Crystal & Symmetry & Method & Result & experimental value \\
\hline
La2CdS4 & I-42d, #122 & HSE06 with spin-orbit coupling & minimum direct gap minus fundamental gap from HSE06 with spin-orbit coupling 0.00 eV; SOC-induced band gap narrowing (HSE06) 0.06 eV & - \\
AuCrS2 & R-3m, #166 & r²SCAN+rVV10 & average volume per atom 18.9 Å3/atom & AuCrS2 (R3m): volume 18.78 Å³/atom (diffraction) \\
AgSb2S3Cl & P21/m & r²SCAN+rVV10 & theoretical density 4.84 g/cm^3; cohesive energy (E_coh) 3.15 eV atom⁻¹ & - \\
ZrNbSb & P4/nmm, #129 & DFT (PBE) & theoretical density 8.00 g/cm^3; energy relative to the most stable decomposition products 15 meV atom⁻¹; cohesive energy (E_coh) 5.80 eV atom⁻¹; Fermi-level density of states 0.65 per eV per atom & - \\